First-principles data

With r²SCAN, we obtain for Al2 As6 Ga3 In1 (P3m1) a calculated direct band gap of 0.745 eV.
Calculations on B8 MgTe with PBE0@PBE yield a calculated direct band gap of 3.205 eV. Experimentally, MgTe (F-43m) has a band gap of 3.6 eV.
Calculations on Bi2 O2 Se1 (I4/mmm) with HSE06 yield a calculated direct band gap of 2.235 eV.
Calculations on Na3PAs2Cl2 (Fmm2) (on the lattice of Na3PAs2Br2) with HSE06 yield a calculated direct band gap of 1.465 eV.
With PBEsol+D3(BJ), we obtain for Sn4S7Se (P3m1) (+4.5% uniaxial strain along [0001], other dimensions held) a calculated direct band gap of 1.079 eV.
Calculations on Li2AgF3 (C2/m) with HSE06@PBE yield a calculated direct band gap of 4.107 eV.
Calculations on alpha-CsCl (Pm-3m) (under biaxial strain of -0.75% in the (111) plane) with GW (G₀W₀@PBE) yield a calculated direct band gap of 7.950 eV. Experiment gives unstrained CsCl (CsCl type, Pm-3m) a band gap of 8.3 eV (mostly low-temperature values).
Calculations on ordered In0.5Al0.5Sb (R3m) with PBE0@PBE yield a calculated direct band gap of 1.706 eV.
With GW (G₀W₀@PBE), we obtain for rutile GeO2 a calculated direct band gap of 3.315 eV. Experiment gives it a band gap of 4.68 eV (rutile).
Calculations on α-quartz SiO2 (P3221) with PBEsol yield a calculated direct band gap of 6.152 eV. Experiment gives SiO2 (P42/mnm) an optical gap of 8.75 eV (single crystal, 290 K, optical absorption threshold).
Calculations on Ge1 In2 O7 Si1 (Cm) (under biaxial strain of +0.8% in the (001) plane) with HSE06@PBE yield a calculated direct band gap of 4.190 eV.
Calculations on MgSnZn2O4 (C2/m) (at 4 GPa) with revPBE+U yield a calculated direct band gap of 1.351 eV.
Calculations on CuPt-type In0.5Ga0.5As (under biaxial strain of +0.5% in the (0001) plane) with WC+SOC (remark: doubtful: the gap is so narrow that the bands may be crossed or inverted) yield a calculated direct band gap of 0.052 eV. Experiment gives In0.5Ga0.5As (alloy, F-43m) a band gap of 0.72 eV (polycrystal, 300 K, direct, n = 5e16 to 2.5e18 cm-3, photoconductivity).
Calculations on ordered Ba0.5Sr0.5HfO3 (P4/mmm) (+2% [110] uniaxial strain) with PBEsol yield a calculated direct band gap of 3.661 eV.
Calculations on As1 Ge1 P1 Zn1 (I212121) with PBE yield a calculated direct band gap of 0.552 eV.
With PBE, we obtain for Al2 B3 N5 (R3m) a calculated direct band gap of 3.675 eV.
Calculations on In6Al2P7As (P3m1) with HSE06 yield a calculated direct band gap of 1.802 eV.
Calculations on rutile TiO2 (P42/mnm) with PW91 yield a calculated direct band gap of 1.831 eV. When it is measured, the smallest direct gap is 3.2 eV (rutile).
Calculations on Mg6 O7 Zn1 (R-3m) (-1% [11-20] uniaxial strain) with HSE06+D4 yield a calculated direct band gap of 5.410 eV.
With HSE06, we obtain for pyrochlore Lu2Ti2O7 (under biaxial strain of -1% in the (001) plane) a calculated direct band gap of 4.080 eV.
With GW (G₀W₀@PBE), we obtain for cubic LaAlO3 (Pm-3m) (-1.5% [110] uniaxial strain) a calculated direct band gap of 4.774 eV. Measurements on unstrained LaAlO3 (perovskite, R-3c) find a band gap of 5.6 eV.
Calculations on S1 Se1 Te1 Zn3 (P3m1) with HSE06@PBE yield a calculated direct band gap of 1.099 eV.
Calculations on ordered ZnS0.5Se0.5 (P3m1) with revPBE yield a calculated direct band gap of 1.421 eV.
Calculations on Al2 O6 Sc1 Y1 (P-3m1) with PBE yield a calculated direct band gap of 4.122 eV.
With B3LYP, we obtain for rock salt KBr (Fm-3m) (at 1 gigapascals) a calculated direct band gap of 6.056 eV. Measurements on KBr (Fm-3m) at ambient pressure find a band gap of 7.4 eV.
Calculations on Mg2 Si1 (Fm-3m) with HSE06@PBE yield a calculated direct band gap of 2.519 eV. In the lab, it shows a smallest direct gap of 2.17 eV (roughly, at 77 K, by reflectivity).
With PBE, we obtain for Ba2ZrTiO6 (P4/mmm) (+0.8% uniaxial strain along [001]) a calculated direct band gap of 2.033 eV.
Calculations on S1 Se4 Te1 Zn6 (P3m1) with HSE06 yield a calculated direct band gap of 1.409 eV.
Calculations on cubic RuO4 with r2SCAN+D3(BJ) yield a calculated direct band gap of 2.594 eV.
With HSE06, we obtain for Bi1 I1 O4 Sc2 (P4/mmm) a calculated direct band gap of 3.469 eV.
With PBEsol, we obtain for O6 Sc2 Sr1 Ti1 (R32) a calculated direct band gap of 2.371 eV.
Calculations on BC2N (P2221) (-0.8% biaxial strain in the (010) plane) with PBE yield a calculated direct band gap of 2.138 eV.